{"compound": "Ga2Al3As2Sb3", "space_group": "R3m", "system": "at 1.5 GPa", "method": "PET-OMAD-S+D3(BJ) (machine-learned potential)", "volume per atom [Å³ per atom]": 25}
{"compound": "MgCdO2", "space_group": "R3m", "method": "GGA-PBEsol", "remark": "doubtful", "mean electronic dielectric constant ε_∞": 4.916, "mean long-wavelength refractive index": 2.217}
{"compound": "beta-NbNO", "system": "+1.5% biaxial strain in the (010) plane", "method": "AM05", "theoretical bandgap [eV]": 1.7, "expt.": "NbNO (P21/c): band gap 2.1 eV (film)"}
{"compound": "Y2ZrN3", "space_group": "I4/mmm", "method": "GGA-PBEsol", "frequency of the lowest Γ-point optical mode (negative values denote imaginary frequencies) [1/cm]": 166.6}
{"compound": "Zr3NbGa2C2", "space_group": "P3m1", "system": "on the lattice of Zr3NbAl2C2", "method": "GGA-PBEsol", "density of states within about 0.2 eV of the Fermi energy [states/eV per atom]": 0.358}
{"compound": "Ca4TeSIBr", "space_group": "P2/m", "method": "PET-OMat-S (machine-learned potential)", "polycrystalline transverse sound velocity [km/s]": 2.071, "Θ_D (elastic) [K]": 221.3}
{"compound": "Zn5S4Te", "space_group": "I-4m2", "method": "PET-OMAD-S (machine-learned potential)", "remark": "without LO-TO splitting", "highest Γ-point phonon frequency [1/cm]": 313}
{"compound": "Mg3Cu3S4Te2", "space_group": "P3m1", "system": "at 4 GPa", "method": "PET-OMat-S (machine-learned potential)", "remark": "without LO-TO splitting", "highest Γ-point phonon frequency [1/cm]": 420}
{"compound": "ZnAl3", "space_group": "I4/mmm", "method": "GGA-PBEsol", "elastic tensor component C13 [GPa]": 63.21, "elastic tensor component C33 [GPa]": 114.3, "elastic tensor component C44 [GPa]": 28.19, "direction-averaged Drude plasma frequency [eV]": 11.78, "bare in-plane plasma frequency ω_p,ab [eV]": 11.85, "intraband plasma energy for polarisation parallel to the c axis [eV]": 11.65}
{"compound": "tetragonal silver indium sulfide", "method": "PBEsol on HSE06 bands + SOC", "μ_n (directional avg., T = 300 K) [cm2/V·s]": 485.7, "mobility of electrons within the basal plane at T = 300 K [cm2/V·s]": 487.7, "μ_n (∥ c, T = 300 K) [cm2/V·s]": 481.8, "electron mobility μ_n (avg. in strained plane, T = 300 K) [cm2/V·s]": 487.7, "electron mobility perpendicular to the strained plane at 300 K [cm2/V·s]": 481.8, "isotropically averaged hole mobility (T = 300 K) [cm2/V·s]": 38.92, "expt.": "electron mobility 150 cm²/(V s) (single crystal, 4e+15 carriers per cm³, n-type, annealed under minimum S or Se pressure), electron mobility 64 cm²/(V s) (single crystal, 4e+15 carriers per cm³, 295 K, Hall mobility, Hall effect), electron mobility 150 cm²/(V s) (chalcopyrite, 4e+15 carriers per cm³, 298 K, n-type, annealed under minimum S or Se pressure)"}
{"compound": "delafossite copper indium oxide", "space_group": "R-3m", "method": "WC", "volume per atom [Å³ per atom]": 14, "expt.": "volume 13.60 Å³/atom (diffraction)"}
{"compound": "Pd3Sn", "space_group": "R-3m", "method": "HISS", "theoretical bandgap [eV]": 0.0}